Simulation summary

Q: What does MACE-MPA-0 (machine-learned potential) give for C54 TiSi2 (space group Fddd)?
A: The cell volume per atom is 14.0 Å³ per atom.
Measurements on it find a volume of 14.14 Å³/atom (diffraction).